DFT results

The (100) surface of anhydrite (CaSO4) in Cmcm (10.5 Å film) was studied in r2SCAN, where its specific surface energy equals 0.35 J/m².

Within PBE, TaNbCN (11-20) in R3m (film 9.4 angstroms in thickness) is found to have a vacuum work function of 3.89 eV.

A sheet of Si3H (with F for the outermost H) was studied in PBEsol, where its calculated band gap equals 0.77 eV.

Within RPBE, YSn3 (111) in Pm-3m (film 5.3 angstroms in thickness) (remark: doubtful) is found to have a vacuum work function of 3.68 eV.

Measurements on In0.5Ga0.5N (alloy, wurtzite, P63mc) find a band gap of 1.75 eV (film, 295 K, optical absorption). Within HSE06@PBE, ordered In0.5Ga0.5N (100) in Pmn21 (film 8.4 angstroms in thickness) is found to have a calculated band gap of 1.85 eV.

A neutral missing Ge atom (V_Ge) (site 5 of 7) in ordered Ge0.875Si0.125 in P3m1 (supercell size: 32 atoms, chemical potential limit: Ge-rich) was studied in PBE (remark: doubtful), where its defect formation energy equals 2.25 eV.

Within r2SCAN, a neutral missing Mo atom (V_Mo) (next to 8 Mo) in TiMo6 in P-1 (28-atom simulation cell) is found to have a density of states within about 0.4 eV of the Fermi energy of 0.728 states/eV per atom.

The (010) surface of Pt4GeSi in C2/m (4.0 Å film) was studied in r2SCAN, where its density of states within about 0.2 eV of the Fermi energy equals 0.479 states/eV per atom.

Within PBEsol, a (11-20)-oriented film of ordered In0.5Ga0.5Sb (around 9 Å in thickness) is found to have an ionisation energy of 4.78 eV.

NbMoAs2 in P-3m1 was studied in TPSS, where its density of states within about 0.4 eV of the Fermi energy equals 0.462 states/eV per atom.

In the lab, Si0.5Ge0.5 (alloy, amorphous) shows an optical gap of 1.43 eV (film, hydrogenated a-Si,Ge:H, about 50 at.% Ge, magnetron sputtered, Tauc plot). SiGe in P3m1 was studied in PBEsol, where its calculated widest gap in the density of states around E_F equals 0.346 eV and its calculated energy of the lowest unoccupied state relative to the highest occupied state equals 0.346 eV.

Within HSE06, an ultrathin sheet of GeBi2Te4 in R-3m (1 layer thick) is found to have an ionisation energy of 5.61 eV.

A neutral missing Al atom (V_Al) in GaAlO3 in R32 (40-atom simulation cell) was studied in LDA, where its net spin magnetization integrated over the cell equals 3 μB and its largest single-site spin moment (m_max) equals 0.492 μB.

A (001)-oriented film of Ba2IrO4 (thickness t ≈ 13 Å (ordered-cell indices), Pb substitution at the outermost Ba sites) was studied in r2SCAN, where its density of states within about 0.2 eV of the Fermi energy equals 0.529 states/eV per atom.

N incorporated on the C sublattice (N_C) in wurtzite SiC (1 out of 18) was studied in r2SCAN, where its unit-cell edge length a equals 3.076 Å, its cell length c equals 5.025 Å, its mean distance between the dopant and its 4 nearest neighbours equals 1.909 Å and its lattice volume change on a per-atom basis equals -0.358 %.

Within r2SCAN, orthorhombic CrAs (010) (film 5.4 angstroms in thickness) is found to have a vacuum work function of 4.72 eV.

Within SCAN, orthorhombic Ag2SO4 (010) (film 14.2 angstroms in thickness) (remark: doubtful: it includes the strain energy of another functional's geometry) is found to have a specific surface energy of 0.40 J/m².

Nb2CP MAX phase (11-20) (film 4.9 angstroms in thickness) was studied in PBEsol, where its density of states within about 0.2 eV of the Fermi energy equals 0.530 states/eV per atom.

Within PW91, wurtzite MgTe (10-10) (film 16.0 angstroms in thickness) is found to have a CBM depth below vacuum of 3.48 eV.

Within HSE06@PBE, BaSnF4 in P4/nmm is found to have a calculated smallest direct gap of 4.501 eV.

In experiments on bulk VO2 (P21/c), the band gap is 0.6 eV (298 K). rutile VO2 (001) in P42/mnm (film 6.8 angstroms in thickness) was studied in revPBE, where its calculated band gap equals 0.00 eV.

A neutral Al-on-In antisite defect (Al_In) (site 1 of 2) in In2AlN3 in P3m1 (24-atom host supercell, chemical potentials taken from the elemental phases) was studied in r2SCAN, where its defect formation energy equals -3.08 eV.

The (0001) surface of Li3Ag in P63/mmc (4.6 Å film) was studied in PBEsol, where its specific surface energy equals 0.71 J/m².

CsRb4Ca2As3 in I4/mmm was studied in PET-MAD-S 1.6+D3(BJ) (machine-learned potential), where its mean atomic volume equals 35.8 Å³/atom.